First-principles data

With DFT (r2SCAN), we obtain for CeCu3Al4O12 in Im-3 an enthalpy of formation of -2.42 eV/atom. Calculations on 2H-tantalum disulfide with r2SCAN+rVV10 yield a mass density of 6.96 g/cc, an energy relative to competing phases of -18 meV atom⁻¹ and an atomisation energy per atom of 6.05 eV/atom. Experiment gives it a density of 6.86 g/cm³ (hexagonal). Experiment gives TaS2 (phase not stated) a cohesive energy of 5.87 eV per atom. Calculations on a (110)-oriented surface of In6Pd7IrMgLi9 in P2 with r2SCAN+rVV10 yield an E_surf of 1.12 J m-2. Calculations on Cu2ZrScAs3 in R3m with DFT (r2SCAN) yield an atomic volume of 18.1 Å3/atom. Calculations on Sc4Ag3Ga in P4/mmm with DFT (r2SCAN) yield a bulk modulus K of 89 GPa. With DFT (r2SCAN), we obtain for fcc Fe in Fm-3m an atomic volume of 12.1 Å3/atom. As measured, Fe (Fm-3m) has a volume of 11.89 Å³/atom (diffraction). With RPBE, we obtain for a (0001)-oriented surface of Ti4RhSe8 in P-3m1 a H adsorption energy (RPBE) of 0.13 eV. Calculations on copper at an interstitial site (Cu_i) in GaY3O6 in Cmc2_1 with r2SCAN, against HSE06's band edges yield a donor depth below Ec of 1.50 eV, a deepest defect transition level, from the nearer of the VBM and CBM of 1.81 eV and an acceptor ionization energy of 3.95 eV.